First-principles data

crystal	space group	case	experimental value	functional	atomic volume [Å^3/atom]
Ta4MoSSe9	R3m	+1.2% biaxial strain in the (0001) plane	-	rVV10	22.6
tungsten mononitride (WN)	P6₃/mmc	-	WN (P-6m2): volume = 10.23 Å³/atom (diffraction)	DFT-PBEsol	10.0
Ca₃In₂O₆	I4/mmm	-	-	DFT-HSE06	14.6
CdHg₂S₄Zn	P3m1	-	-	AM05	24.2
IrLi₂Mg	P4/mmm	-	-	PET-MAD-S 1.6 (machine-learned potential)	14.7
Al₂Ni₅Pd	I4/mmm	-	-	EAM (force field)	12.9
FeGa₂Ti₂	P4/mbm	+1.5% biaxial strain in the (001) plane	-	PET-OMat-S (machine-learned potential)	15.3
NbMoWReSe8	Pmm2	-	-	GFN1-xTB (tight binding)	18.4
InN₂Sc	Pmc2₁	-	-	PET-OMAD-S (machine-learned potential)	14.8
Ir₄Zn₅	I4/mmm	-	-	PET-OMat-S (machine-learned potential)	14.4
MoSe₆W₂	P-6m2	at 0.5 GPa	-	rev-vdW-DF2	20.9
GePd₃Sr	Imma	-	-	PET-OMat-S (machine-learned potential)	21.4
NbO₆Sr₂Ti	Fm-3m	-	-	DFT-PBEsol	12.4
CKN₅O₂	Cc	-1.5% biaxial strain in the (001) plane	-	PET-MAD-S 1.6 (machine-learned potential)	13.9
AgBaCu₂	R-3m	-	-	DFT-r2SCAN	23.5
Cd₄Se₅Zn	R-3m	-	-	DFT-PBEsol	21.6
Cd₂S₇Sn₅	R3m	-	-	MACE-MPA-0 (machine-learned potential)	32.3
Ti2Cu7	Fmmm	-	-	DFT-r2SCAN	12.6
C₅H₅N₃O	P-1	at 8 GPa	C5H5N3O (P-1) at ambient pressure: volume = 9.55 Å³/atom (10 K, diffraction)	MACE-MPA-0+D3(BJ) (machine-learned potential)	7.7
AlIn2N3	Cmc21	-	-	PET-OMAD-S (machine-learned potential)	13.6
Ti3CoS6	R3	R3 order with 50% unlike pairs	-	PET-OMat-S (machine-learned potential)	17.0
CuNi₂Ti₅	P4₂/mmc	-	-	r2SCAN+rVV10	14.1
lead zirconate (PbZrO₃)	Pbam	+2% biaxial strain in the (001) plane	unstrained PbZrO3 (Pbam): volume = 14.25 Å³/atom (300 K, diffraction)	DFT-r2SCAN	14.8
Hf₂Si₄TiZr	Pm	-3% uniaxial strain along [100]	-	DFT-r2SCAN	16.3
MgCdGe	F-43m	+2.25% uniaxial strain along [111]	-	PET-OMAD-S (machine-learned potential)	21.9
C₄FeN₆	P4₂/mnm	-	-	PET-OMat-S+D3(BJ) (machine-learned potential)	13.2
Cu₃RhSc₄	P4/mmm	-	-	DFT-PBEsol	16.5
fluorite-type PtAl2	Fm-3m	+1% uniaxial strain along [111]	unstrained PtAl2 (Fm-3m): volume = 17.20 Å³/atom (diffraction)	DFT-HSE06	17.2
Ba₂CdO₇Sn₂	I4/mmm	at 10 GPa	-	DFT-HSE06	13.8
InS₃Sb₃Te₃	Pm	-	-	r2SCAN+D3(BJ)	28.9
Co₄NiPt	Pmm2	-	-	EAM (force field)	11.6
CN₅Zr₆	C2/m	-2% uniaxial strain along [010]	-	DFT-PBEsol	11.9